At the r2SCAN meta-GGA level, orthorhombic Pb6S2SeTe3 (space group Pmmm) shows an E_f of -0.5 eV per atom. At the DFT-LDA level, Cu2ZnSnS4 (space group Fmm2) (remark: doubtful: it includes the strain energy of another functional's geometry) shows an E_f of -0.6 eV per atom. In the lab, Cu2ZnSnS4 (I-4) shows a formation enthalpy of -468 kJ/mol (at 298 K, by reaction calorimetry from simple sulphides). At the r2SCAN meta-GGA level, hexagonal Al2Au3Sr (space group P6/mmm) shows an E_f of -0.6 eV per atom. According to PBEsol+D3(BJ), orthorhombic AsIn6Sb5 (space group Pmm2) (remark: doubtful: it includes the strain energy of another functional's geometry) has an E_f of 0.0 eV per atom. According to r2SCAN meta-GGA, tetragonal CSn2Y4 (space group I4/mmm) has an E_f of -0.9 eV per atom. According to HSE06 hybrid DFT, hexagonal AlGaO7Zn4 (space group P6_3/mmc) (remark: doubtful: it includes the strain energy of another functional's geometry) has an E_f of -1.9 eV per atom. According to PET-OMat-S (machine-learned potential), monoclinic Pb2SSnTe2 (space group C2/c) has an E_f of -0.4 eV per atom. According to N12, hexagonal Br3Np (space group P6_3/m) has an E_f of -1.4 eV per atom. Experiment gives Br3Np (P63/m) a formation enthalpy of -725 kJ/mol (hexagonal, 298 K). At the SOGGA level, rhombohedral Ga3In2NSb4 (space group R3m) shows an E_f of 0.2 eV per atom. At the SCAN level, tetragonal GaLi2Se4Tl (space group I-42m) (remark: doubtful: it includes the strain energy of another functional's geometry) shows an E_f of -0.8 eV per atom. At the HSE06 hybrid DFT level, orthorhombic ordered Ba0.5Ca0.5Mg2As2 (space group Cmmm) shows an E_f of -1.0 eV per atom. At the DFT (PBEsol) level, Sc4AsS4 (space group I4/m) shows an E_f of -1.8 eV per atom. According to r2SCAN meta-GGA, monoclinic Cu2HfSe4Tl2 (space group C2/m) has an E_f of -0.8 eV per atom. According to HSE06 hybrid DFT, orthorhombic AuCuInPd (space group Pmmm) (remark: doubtful: it includes the strain energy of another functional's geometry) has an E_f of -0.4 eV per atom. At the PET-OMat-S+D3(BJ) (machine-learned potential) level, rhombohedral Cl6PdSr (space group R-3m) shows an E_f of -1.4 eV per atom. At the MACE-MPA-0 (machine-learned potential) level, tetragonal Pd2Pt5Zn (space group I4/mmm) shows an E_f of -0.2 eV per atom. At the HSE06 hybrid DFT level, Au2TeS (space group Cmc21) (remark: doubtful: it includes the strain energy of another functional's geometry) shows an E_f of 0.1 eV per atom. At the AM05 level, monoclinic ordered ZrSi0.5Ge1.5 (space group C2) (remark: doubtful: it includes the strain energy of another functional's geometry) shows an E_f of -0.6 eV per atom. At the DFT-LDA level, rhombohedral Ni4Ti (space group R-3m) (remark: doubtful: it includes the strain energy of another functional's geometry) shows an E_f of 0.0 eV per atom. According to PBE+U, trigonal Fe2K2O7Si2 (space group P-31m) has an E_f of -2.3 eV per atom. According to MACE-MPA-0 (machine-learned potential), trigonal Co3CuNi2 (space group P3m1) has an E_f of 0.0 eV per atom. According to r2SCAN meta-GGA, hexagonal C2GaSiTi4 (space group P-6m2) has an E_f of -0.9 eV per atom. According to HSE06 hybrid DFT, tetragonal Ba4Br10Sn (space group I4/m) has an E_f of -2.2 eV per atom. According to r²SCAN+D3(BJ)-ATM, monoclinic C2N4O4S3 (space group C2/c) has an E_f of 0.2 eV per atom.